First-principles data

| compound | space group | system | functional | remark | result | expt. |
|---|---|---|---|---|---|---|
| A15 Fe | Pm-3n | - | hybrid DFT (HSE06) | - | magnetic moment per atom 2.97 μB per atom | Fe (α, bcc): saturation moment per atom 2.2 μB (low temperature) |
| MgNi<sub>2</sub>Zn<sub>3</sub> | P6/mmm, no. 191 | - | hybrid DFT (HSE06) | - | D(E) averaged from about 0.2 eV below to about 0.2 eV above E<sub>F</sub> 0.371 states/eV per atom; VRH shear modulus G 46.43 GPa; Young's modulus (Voigt–Reuss–Hill average) 120.8 GPa; elastic modulus C<sub>11</sub> 147.2 GPa; elastic modulus C<sub>12</sub> 68.91 GPa; elastic modulus C<sub>13</sub> 70.04 GPa | - |
| InAlP<sub>2</sub> | P-4m2, no. 115 | pressure: 0.5 GPa | hybrid DFT (HSE06) | - | lattice parameter a 4.008 Å; lattice parameter c 11.36 Å; mass per unit volume 3.708 g cm⁻³; mean NN distance 2.437 Å; minimum distance from In to its nearest neighbors 2.520 Å; largest In–ligand distance in the first coordination shell 2.530 Å | - |
| TiAgGa<sub>2</sub> | P4/mmm, no. 123 | - | DFT (r2SCAN) | without LO-TO splitting | highest phonon wavenumber at q = 0 (without LO–TO splitting) 251 cm-1 | - |
| Ca6Cu2AuBi3 | Immm | - | rev-vdW-DF2 | - | formation energy -0.60 eV/atom | - |
| Nb<sub>3</sub>Co<sub>2</sub>Ga<sub>3</sub> | P-62m, no. 189 | - | DFT (PBEsol) | without LO-TO splitting | highest phonon wavenumber at q = 0 (without LO–TO splitting) 235 cm-1 | - |
| FrIn<sub>2</sub>Cl<sub>3</sub> | I4/mmm, no. 139 | - | DFT (r2SCAN) | - | highest zone-center phonon frequency of the computed cell 164.2 cm-1 | - |
| CdSn<sub>3</sub>Se<sub>4</sub> | P4/mmm, no. 123 | - | DFT (PBEsol) | without LO-TO splitting | highest phonon wavenumber at q = 0 (without LO–TO splitting) 147 cm-1 | - |
| Zr2AuZn | Pmmm | - | HISS+SOC | - | D(E) averaged from about 0.2 eV below to about 0.2 eV above E<sub>F</sub> 0.642 states/eV per atom; ⟨v<sub>F</sub>⟩ 5.458 10⁵ m/s | - |
| HfZrO<sub>4</sub> | P-4m2, no. 115 | pressure: 2.5 GPa | PET-MAD-S 1.6 (machine-learned potential) | - | mean atomic volume 11.1 Å³ per atom | - |
| KC<sub>2</sub>N<sub>2</sub>Br | C2/m, no. 12 | - | RPA@r2SCAN | doubtful: it includes the strain energy of another functional's geometry | formation energy 0.03 eV/atom | - |
| ZrTiTe<sub>4</sub> | C2/m, no. 12 | pressure: 3 GPa | LAK | - | D(E) averaged from about 0.2 eV below to about 0.2 eV above E<sub>F</sub> 0.311 states/eV per atom | - |
| Sn2Ge3Si3 | Pm | - | DFT (r2SCAN) | - | computed energy gap 0.23 eV | - |
| SnO<sub>2</sub> | Pbca, no. 61 | - | hybrid DFT (HSE06) | - | computed energy gap 3.11 eV | SnO2 (P42/mnm): band gap 3.6 eV (bulk) |
| Hf<sub>4</sub>ZrS<sub>9</sub>Te | P3m1, no. 156 | uniaxial [11-20] strain of -1.5% | rVV10 | without LO-TO splitting | highest phonon wavenumber at q = 0 (without LO–TO splitting) 334 cm-1 | - |
| CaSr<sub>3</sub>S<sub>4</sub> | P4/mmm, no. 123 | under biaxial strain of +3% in the (100) plane | DFT (r2SCAN) | - | computed minimum direct band gap 2.852 eV | - |
| SrCa<sub>5</sub>O<sub>6</sub> | C2/m, no. 12 | - | hybrid DFT (HSE06) | - | computed energy gap 5.19 eV | - |
| fergusonite LuTaO<sub>4</sub> | C2/c, no. 15 | - | PET-OMAD-S (machine-learned potential) | without LO-TO splitting | highest phonon wavenumber at q = 0 (without LO–TO splitting) 769 cm-1 | - |
| Ta<sub>3</sub>Pd<sub>2</sub> | I4/mmm, no. 139 | - | BEEF-vdW | - | mean atomic volume 17.2 Å³ per atom | - |
| FrCdCl<sub>3</sub> | Pm-3m, no. 221 | +2.25% shear, axes [110] and [001] | DFT (r2SCAN) | - | lowest zone-centre optic mode frequency (negative when imaginary) 48.42 cm-1; orientationally averaged electronic relative permittivity ε<sub>r</sub>,∞ 3.281; isotropically averaged refractive index n(λ → ∞) 1.811 | - |
| reidite (ZrSiO4) | I41/a | - | DFT (PBEsol) | - | mean atomic volume 9.8 Å³ per atom | volume 10.09 Å³/atom (diffraction) |
| CuGa2AsS2 | I-4m2 | +2% uniaxial strain along [100], other dimensions held | PET-MAD-S 1.6+D3(BJ) (machine-learned potential) | - | strain energy 3.171 meV per atom; uniaxial stress σ (positive in tension) 2.553 GPa | - |
| B<sub>2</sub>NP | I-42d, no. 122 | uniaxial [100] strain of -1% | GFN1-xTB (tight binding) | - | mean atomic volume 8.6 Å³ per atom | - |
| 1T-SnSe<sub>2</sub> | P-3m1, no. 164 | - | HISS+SOC | - | energy at which optical absorption first reaches 10 per micrometre 2.271 eV; reflectivity R(λ = 589 nm) 32.52 %; real part of the complex refractive index at 589 nm 3.647; optical extinction coefficient at a wavelength of 589 nm 0.151; real part of the complex refractive index at 193 nm 2.304; optical extinction coefficient at a wavelength of 193 nm 2.668 | refractive index 3.26 (in the basal plane) |
| Cd<sub>2</sub>MgS<sub>2</sub>Te | Imm2, no. 44 | - | PET-OMat-S+D3(BJ) (machine-learned potential) | - | mean atomic volume 27.2 Å³ per atom | - |
| Co<sub>2</sub>Fe<sub>3</sub> | C2/m, no. 12 | under biaxial strain of -2.4% in the (001) plane | DFT (LDA) | - | magnetic moment per atom 2.28 μB per atom | - |
| TiSn<sub>2</sub>Se<sub>6</sub> | C2/m, no. 12 | uniaxial [010] strain of -3.6% | DFT (LDA) | - | lowest zone-centre optic mode frequency (negative when imaginary) 34.98 cm-1 | - |
| rhombohedral Al<sub>4</sub>C<sub>3</sub> | - | -4.5% strain along the [1-100] axis, no transverse cell relaxation | DD-r2SCANH | - | computed energy gap 1.98 eV | unstrained Al4C3 (R-3m): band gap 3.0 eV (approximate value) |
| SrNbO<sub>2</sub> | C2/m, no. 12 | in the unit cell of SrVO<sub>2</sub> | vdW-DF-C09 | - | D(E) averaged from about 0.4 eV below to about 0.4 eV above E<sub>F</sub> 0.496 states/eV per atom | - |
| Ti<sub>3</sub>Hf | P6<sub>3</sub>/mmc, no. 194 | - | optB88-vdW | - | formation energy 0.02 eV/atom | - |
| Ba2Sc2P2C | I4/mmm | - | DFT (LDA) | doubtful: it includes the strain energy of another functional's geometry | formation energy -1.02 eV/atom | - |
| AlBN2 | P-4m2 | +1.5% shear strain between [100] and [001] | hybrid DFT (HSE06) | - | computed energy gap 4.44 eV | - |